Computed values

Al3As2Sb (Imm2) by PET-OMAD-S (machine-learned potential) -> Voigt–Reuss–Hill shear modulus 34.03 GPa, E_Hill 86.00 GPa
ZnSnO3 (R32) by HSE06@PBE -> calculated widest gap in the density of states around EF 2.986 eV, calculated E_gap (HOMO-LUMO) 2.986 eV; vs measured: ZnSnO3 (R-3): optical gap 3.7 eV (at an unstated temperature, by optical absorption)
HfZr(11-20) surface (P-6m2), 11.1 Å thick film by GGA-PBE (remark: doubtful: it includes the strain energy of another functional's geometry) -> surface energy per unit area 1.75 J m⁻²
beta-Si3N4 (P6_3/m) by GGA-PBE -> calculated smallest direct gap 4.521 eV; vs measured: Si3N4 (γ, spinel, Fd-3m): band gap 5.05 eV (direct)
PbCdSSe(11-20) surface (R3m), 4.2 Å thick film by GGA-PBE -> EA 3.47 eV
C2Si(11-20) surface (P3m1), 7.4 Å thick film by GGA-PBE -> WF 4.84 eV
MoO2Br2, Cl atom occupying an O lattice site (ClO) (site 2 of 2) in a sheet, doped with 25% chlorine by GGA-PBE -> IP 5.75 eV
CrHf2CN2 (P3m1) by GGA-PBEsol -> net magnetization 0.33 μB/atom